KCsTeCl$_6$ [F$\bar{4}$3m] | DFT (PBE) | harmonic average of the effective mass of holes over crystal directions 2.395 m₀
BiAu$_5$ [R32], -0.8% [1$\bar{1}$00] uniaxial strain | DFT (PBE) | a-axis lattice constant 5.458 Å | c 13.89 Å | ρ$_{calc}$ 16.46 g/cm³ | average distance from each atom to its closest neighbor 2.902 Å | shortest bond length from Au to its first coordination sphere 2.881 Å | first-shell Au bond distance (max.) 3.337 Å
Fe4AsPCl2 [P4mm], +2% biaxial strain in the (001) plane | PBE+D3(BJ) | a-axis lattice constant 3.506 Å | c 22.68 Å | ρ$_{calc}$ 4.766 g/cm³ | average distance from each atom to its closest neighbor 2.363 Å | shortest bond length from Cl to its first coordination sphere 2.406 Å | first-shell Cl bond distance (max.) 2.422 Å
Zn3In2S6 [P3m1], +0.75% uniaxial strain along [1-100] | HSE06 hybrid DFT | calculated energy gap 0.84 eV; vs observed: unstrained Zn3In2S6 (P3m1): band gap 2.74 eV (powder, diffuse reflectance)
MoS2, sheet | DFT (PBE) | ionisation energy 5.94 eV
WN [P6$_3$mc] | DFT-LDA | density of states within about 0.4 eV of the Fermi energy 0.390 states/eV per atom
Mo | r2SCAN meta-GGA | V/N 15.7 Å^3/atom; vs observed: volume 15.57 Å³/atom (diffraction)
MoW$_2$NbS$_8$ [P$\bar{6}$m2] | GFN1-xTB (tight binding) | lowest q = 0 optical phonon frequency ν$_{opt}$ (minus sign if imaginary) 13.24 cm⁻¹
AuCuClI [Pmm2] | PBE+U | calculated minimum direct energy gap 0.328 eV
RuRe [P3m1], -3% (0001) biaxial strain | DFT (PBEsol) | a-axis lattice constant 2.644 Å | c 22.05 Å | ρ$_{calc}$ 17.87 g/cm³ | average distance from each atom to its closest neighbor 2.644 Å | shortest bond length from Re to its first coordination sphere 2.644 Å | first-shell Re bond distance (max.) 2.770 Å
Rh$_2$CuN$_2$Cl$_2$ [R3m], +1.5% (11$\bar{2}$0) biaxial strain | DFT (PBEsol) | density of states within about 0.4 eV of the Fermi energy 0.449 states/eV per atom | energy difference ΔE with respect to the unstrained lattice 3.746 meV atom⁻¹ | average in-plane normal stress (+ tensile, − compressive) 2.951 GPa
MgAgAs-type SnAuLu | DFT (PBEsol) | V/N 23.6 Å^3/atom; vs observed: volume 23.58 Å³/atom (diffraction)
ordered Mg$_{0.8}$Cd$_{0.2}$O [Immm], at 2 GPa | SevenNet-l3i5+D3(BJ) (machine-learned potential) | lowest q = 0 optical phonon frequency ν$_{opt}$ (minus sign if imaginary) 101.6 cm⁻¹
ZnGePAs [I2$_1$2$_1$2$_1$] | DFT-LDA | formation enthalpy -0.10 eV atom⁻¹
ordered Mg$_{0.5}$Zn$_{0.5}$O [P3m1] | revPBE+D3(BJ) | relative energy vs. the Pmn21 polymorph -2.60 meV atom⁻¹
Sn$_2$Hg$_2$SeTe$_3$ [P4/mmm] | MACE-MPA-0 (machine-learned potential) | formation enthalpy -0.20 eV atom⁻¹
Mo$_5$Ti$_3$CN$_7$ [Cm], +2.4% (010) biaxial strain | DFT (PBE) | V/N 10.3 Å^3/atom
BaCaZr2O6 [Imm2] | DFT (PBEsol) | V/N 13.8 Å^3/atom
Mg2ScTaO6 [P4/mmm] | DFT (PBEsol) | electron band mass 0.30 m₀
CdPSe$_3$, 2D sheet, isotropic in-plane strain of +4% | r2SCAN meta-GGA (remark: without LO-TO splitting) | highest-frequency Γ mode without LO–TO splitting 471 cm⁻¹
Al2Cu [P-3m1], +1.2% biaxial strain in the (0001) plane | RPBE | calculated energy gap 0.00 eV; vs observed: unstrained Al2Cu (Al2Cu type, I4/mcm): band gap 0 eV (a metal, no gap)
CO$_2$ [C222$_1$] | MACE-MPA-0 (machine-learned potential) | V/N 8.3 Å^3/atom; vs observed: CO2 (Pa-3): volume 14.82 Å³/atom (150 K, diffraction)
YS [Fm$\bar{3}$m], constrained to the LaS lattice | DFT (PBEsol) | average distance from each atom to its closest neighbor 2.904 Å | ⟨d⟩ from the Y site to its 6 NNs 2.904 Å
Sr2HfTiO6 [P4/mmm], +2% uniaxial strain along [100] | SevenNet-0 (machine-learned potential) | V/N 13.4 Å^3/atom